crystal & space group & system & expt. & method & remark & result \\
\hline
Y$_{2}$SbTe & R$\bar{3}$m & - & - & SCAN & - & volume 29.5 Å³/atom \\
GaClBr$_{2}$ & P1 & - & - & rVV10 & - & volume 26.9 Å³/atom \\
Ge$_{3}$Si$_{7}$ & Imm2 & using the Sn$_{3}$Si$_{7}$ cell parameters & - & r2SCAN & - & mean distance to the nearest neighbour 2.489 Å; mean distance from the Ge site to its 4 nearest neighbours 2.526 Å \\
face-centered cubic Au & - & uniaxial strain ε = -1.5% along [001] & - & HISS & - & density of states within about 0.2 eV of the Fermi level 0.221 states/eV per atom; mean Fermi velocity 17.30 10⁵ m/s; energy relative to the unstrained cell 0.810 meV/atom; uniaxial stress, positive in tension -0.694 GPa \\
InAsO4 & I-4 & - & - & r2SCAN & - & mean electron effective mass 0.50 m_e \\
YCo$_{2}$P$_{2}$ & I4/mmm & - & - & PBEsol & - & density of states within about 0.2 eV of the Fermi level 0.478 states/eV per atom; spin polarisation near the Fermi level 0.27 %; shear modulus (Hill average) 112.6 GPa; Young's modulus (Hill average) 275.4 GPa; elastic constant C11 319.8 GPa; elastic constant C12 76.81 GPa \\
ScPdCuGe$_{2}$ & I$\bar{4}$m2 & - & - & HSE06 & - & bulk modulus 120 GPa \\
wolframite-type NiMoO4 & P2/c & -3% biaxial strain in the (001) plane & unstrained NiMoO4 (P2/c): band gap = 1.7 eV (polycrystal, 295 K, optical reflectance edge) & M05 & not the ground state & calculated band gap 3.59 eV \\
Y$_{2}$Sc$_{2}$AlN$_{5}$ & R3m & uniaxial strain ε = -2% along [1$\bar{1}$00] & - & HSE06 & without LO-TO splitting & highest zone-center phonon frequency 697 cm-1 \\
In2Ga4NP4As & P1 & - & - & HSE06 & - & longest distance from As to its first shell of neighbours 2.638 Å \\
SrSi$_{2}$ & P6$_{3}$/mmc & - & - & TPSS & doubtful: it includes the strain energy of another functional's geometry & energy relative to the I41/amd structure 40.60 meV/atom \\
Ga$_{2}$Se$_{2}$Te & R$\bar{3}$m & using the Sb$_{2}$Se$_{2}$Te cell parameters & - & LDA & - & calculated band gap 0.00 eV \\